[PET-MAD-S 1.6 (machine-learned potential)] ordered Ge0.8Sn0.2S0.2Se0.8 (R3m), [1-100] axis strained uniaxially by +1.5%: V/N = 24.2 Å³ per atom
[rev-vdW-DF2] GaAu (P21/m): V/N = 18.0 Å³ per atom [expt.: GaAu (Pnma): volume = 17.14 Å³/atom (diffraction)]